AuRbS2 (space group Cmcm, #63), (100) surface, t_film = 5.7 Å / PET-OMAD-S (machine-learned potential) / surface formation energy: 0.16 J/m2
Sn3AgRh4La2 (space group C222, #21), point defect Pb_Sn (8-fold site), sublattice concentration 1/9 / rev-vdW-DF2 (remark: doubtful: it includes the strain energy of another functional's geometry) / substitution energy: 0.66 eV
MoWSe2Te2 (space group Pmm2, #25), point defect Se_Te[0] (next to 3 W), calculated in a cell of 24 atoms / RS-DDH / theoretical maximum bandgap in the neighbourhood of the Fermi energy: 1.126 eV / theoretical energy gap between occupied and unoccupied states: 1.126 eV
ScPtZn (space group Cmcm), neutral B interstitial, 36-atom cell / hybrid DFT (HSE06) / N(E) within ~0.4 eV of EF: 0.389 states/eV per atom
Ga3PSb2 (space group Pmm2, #25) / DFT (r2SCAN) / cell parameter a: 4.176 Å / lattice constant b: 12.54 Å / unit-cell edge length c: 5.890 Å
PdNbSi (space group Pnma, #62), point defect Li_Si, 25% Li doping / r²SCAN+rVV10 / N(E) within ~0.4 eV of EF: 0.512 states/eV per atom
NiPtCo2 (space group I4/mmm, #139), (100) surface, t_film = 5.4 Å / DFT (PBEsol) / work function Φ: 5.04 eV
Ag4Au7Pd (space group P-1, #2), point defect V_Au[0] (site 3 of 4), calculated in a cell of 24 atoms / DFT (r2SCAN) / N(E) within ~0.4 eV of EF: 0.278 states/eV per atom
Zn2AuLaSi (space group C2, #5), point defect Ge_Si, sublattice concentration 1/5 / DFT (r2SCAN) / cell parameter a: 6.057 Å / lattice constant b: 10.61 Å / unit-cell edge length c: 4.268 Å / mean dopant–neighbour distance over the 5 closest atoms: 2.600 Å / relative variation of the volume per atom: 0.581 %
ilmenite-type MgGeO3 (space group R-3), P substituting for O, 1 in 24 / DFT (LDA) (remark: doubtful) / theoretical maximum bandgap in the neighbourhood of the Fermi energy: 1.498 eV [observed: undoped MgGeO3 (Pbca): optical gap = 5.68 eV (polycrystal, 295 K, diffuse reflectance)]
Al3Ni5 (space group Pbam, #55), (100) surface, t_film = 7.4 Å / r²SCAN-L / N(E) within ~0.2 eV of EF: 0.589 states/eV per atom
VHfO4 (space group P2_1/c, #14), (001) surface, t_film = 14.6 Å / DFT (r2SCAN) / electron affinity χ: 4.75 eV
ZnSc3O (space group Pm-3m, #221) / hybrid DFT (HSE06) / N(E) within ~0.4 eV of EF: 0.355 states/eV per atom
ThCr2Si2-type Ir2GdSi2, (100) surface, t_film = 4.0 Å / PBEsol+SOC (remark: not the ground state) / net magnetization: 1.44 Bohr magnetons per atom
Ga4In2PSb5 (space group P3m1, #156) / hybrid DFT (HSE06) / theoretical energy gap between occupied and unoccupied states: 0.094 eV
Ni3IrSi4 (space group R3, #146) / DFT (r2SCAN) / cell parameter a: 6.425 Å / unit-cell edge length c: 7.854 Å
NiCdC2O6 (space group R-3, #148), point defect Pt_Ni, sublattice concentration 1/7 / DFT (r2SCAN) / cell parameter a: 4.754 Å / unit-cell edge length c: 15.72 Å / mean dopant–neighbour distance over the 6 closest atoms: 2.247 Å / relative variation of the volume per atom: 1.660 %
Ru3Ti2Y (space group P4/mmm, #123), (110) surface, t_film = 8.8 Å / MACE-MPA-0 (machine-learned potential) / surface formation energy: 1.79 J/m2
BaPtBi (space group P63/mmc), (11-20) surface, 9.4 Å film / DFT (PBEsol) / N(E) within ~0.4 eV of EF: 0.800 states/eV per atom
Ag3RbTe2 (space group P-1, #2), point defect Co_Ag (next to 7 Ag and 3 Te), sublattice concentration 1/18 / TM / theoretical maximum bandgap in the neighbourhood of the Fermi energy: 0.433 eV / theoretical energy gap between occupied and unoccupied states: 0.433 eV
PdGeS3 (space group C2/m), Bi substituting for Ge, 1 in 6 / DFT (r2SCAN) (remark: doubtful: it includes the strain energy of another functional's geometry) / substitution energy: 1.68 eV
scheelite lutetium(III) phosphate, (001) surface, t_film = 11.0 Å / WC / theoretical smallest valence-to-conduction band gap at the same k-point: 5.096 eV [observed: bulk LuPO4 (I41/amd): optical gap = 8.6 eV (host exciton creation energy)]
Al21Pt8 (space group I4_1/a, #88), point defect Ni_Pt (10-fold site), sublattice concentration 1/16 / r²SCAN-L / N(E) within ~0.4 eV of EF: 0.212 states/eV per atom
Al4AgNi2Co (space group P4/mmm, #123), point defect V_Ag[0], calculated in a cell of 32 atoms / DFT (LDA) (remark: doubtful) / total magnetic moment per cell: 2.448 μB
InAgAuCa (space group F-43m, #216), (110) surface, t_film = 4.9 Å / r²SCAN+rVV10 / work function Φ: 3.17 eV
Pr2Pt2In (space group P4/mbm) / PET-OMat-S (machine-learned potential) / elastic stiffness constant C44: 37.77 GPa / Hill-averaged Poisson ratio: 0.349 / vL (polycrystal): 3.406 km/s / S-wave velocity of the polycrystalline material: 1.640 km/s / elastic-constant Debye temperature TD: 188.9 K
Mg3Zr4 (space group P63/m), (0001) surface, 7.5 Å film / DFT (r2SCAN) / N(E) within ~0.2 eV of EF: 0.996 states/eV per atom
Mo2S2SeTe, point defect P_S (site 1 of 2) in a sheet, sublattice concentration 1/12 / DFT (PBEsol) (remark: doubtful) / work function Φ: 5.12 eV
Sn2CdMg3O8 (space group C2/m, #12), point defect V_O[0] (next to 1 Cd, 1 Mg and 2 Sn), calculated in a cell of 28 atoms / DFT (PBEsol) / theoretical maximum bandgap in the neighbourhood of the Fermi energy: 0.928 eV / theoretical energy gap between occupied and unoccupied states: 0.928 eV
Ta5Si (space group Cmmm, #65) / DFT (r2SCAN) / calculated density: 14.96 g/cc / ⟨dNN⟩: 2.772 Å / cell parameter a: 4.453 Å / lattice constant b: 13.36 Å / unit-cell edge length c: 3.480 Å / average distance from Ta to its 8 nearest neighbors: 2.831 Å [observed: Ta5Si (hexagonal): density = 12.86 g/cm³ (theoretical density)]
CrCoS2Br2 (space group P2_1/m, #11), atomically thin sheet, N = 2 layers / HSE03 / largest atomic spin magnetic moment: 3.103 μB
NbB4 (space group C2/m) / AM05 / N(E) within ~0.4 eV of EF: 0.276 states/eV per atom